zincblende boron phosphide (110) surface, thickness t = 14.4 Å by HSE → computed smallest direct gap 2.191 eV [experimental value: BP (F-43m): smallest direct gap = 4.25 eV (film, photo- and electroreflectance)]